Calculated properties

## CH3Cl (P21/c)
HSE06+D3(BJ) results
calculated smallest direct gap: 6.878 eV
hole eff. mass (directional harmonic avg.): 2.880 m₀

## β-O2Te (#61), under uniaxial strain of +1.6% in the [001] direction, other dimensions fixed
HSE06+D3 results
calculated smallest direct gap: 3.496 eV
experiment: unstrained O2Te (Pbca): optical gap 3.7 eV (optical absorption)

## C2H2BClF3N (#2), at 1 GPa
HSE06+D3(BJ) results
calculated smallest direct gap: 6.362 eV

## AlB2P2Sb (P3m1)
PBE0 results
calculated smallest direct gap: 1.968 eV

## MgSe3Si (#15)
B3PW91 results
calculated smallest direct gap: 2.825 eV

## Ga3In5Se8 (#6), at the lattice parameters of In5Ga3S8
HSE results
calculated smallest direct gap: 1.734 eV
hole eff. mass (directional harmonic avg.): 1.222 m₀

## Sn4TeS7 (R3m)
MS1 results
calculated smallest direct gap: 0.359 eV

## Pb3SSeSnTe2 (#25)
evGW0@r²SCAN results
remark: doubtful: the k-points may have missed a band edge, or a crossing of bands
calculated smallest direct gap: 0.488 eV

## PtS6Se2Zr3 (#156)
r²SCAN+D3(BJ) results
calculated smallest direct gap: 1.240 eV

## CdF6Si (#148)
HSE results
calculated smallest direct gap: 7.694 eV

## As2CdNa4 (#166), +2.4% (0001) biaxial strain, out-of-plane dimension fixed
optB88-vdW results
calculated smallest direct gap: 0.601 eV

## RbAuCl4 (P21/c), on the lattice of KAuCl4
HSE06@PBE results
calculated smallest direct gap: 2.656 eV